PBE0 gives Mg2LiGaS4 (space group I-42m) a mean atomic volume of 21.4 Å^3/atom. rev-vdW-DF2 predicts that SnBiO2Br (space group I4mm) (remark: without LO-TO splitting) has a maximum zone-center phonon frequency (no LO-TO splitting) of 412 cm^-1. r2SCAN+D3(BJ) gives As2Se3 (space group No. 62) (on the lattice of As2S3) (remark: without LO-TO splitting) a maximum zone-center phonon frequency (no LO-TO splitting) of 286 cm^-1. DFT (PBEsol) gives BiTl2YSeS3 (space group No. 6) a K_0 of 47 GPa. DFT (PBEsol) predicts that ordered MgHf0.5Zr0.5N2 (space group No. 10) has an orientationally averaged effective hole mass (harmonic average) of 0.463 m0, a G_VRH of 135.0 GPa, a Young's modulus (Voigt–Reuss–Hill average) of 327.4 GPa, a VRH Poisson's ratio of 0.213, an aggregate compressional wave velocity V_P of 7.306 km/s and an isotropic aggregate V_S of 4.414 km/s. r2SCAN+rVV10 gives MnCaSi2O6 (space group No. 148) a mean atomic volume of 12.5 Å^3/atom. As measured, MnCaSi2O6 (C2/c) has a volume of 11.65 Å³/atom (diffraction). DFT (PBEsol) predicts that InNb3 (space group No. 123) has a N(E) within ~0.4 eV of E_F of 0.648 states/eV per atom. r2SCAN meta-GGA gives K3RbCs2At6 (space group No. 8) a mean atomic volume of 53.8 Å^3/atom.